Formula, Symmetry, measured, Method, Remark, Largest spin moment on one atom [μB]
daubréelite (iron thiochromite), -, "ordered moment 3.69 μB (for Fe, 4 K, neutron powder diffraction)", PBEsol, not the ground state, 3.030
rutile-type cobaltous fluoride, -, "ordered moment 2.57 μB (rutile, powder, for Co, neutron diffraction)", PBEsol, -, 2.559
Ba2GdSbO6, Fm-3m, -, r2SCAN, -, 6.740
lanthanum vanadium trioxide, Pm-3m, "LaVO3 (distorted perovskite, Pnma): ordered moment 1.3 μB (for V, neutron scattering)", WC, not the ground state; doubtful, 0.443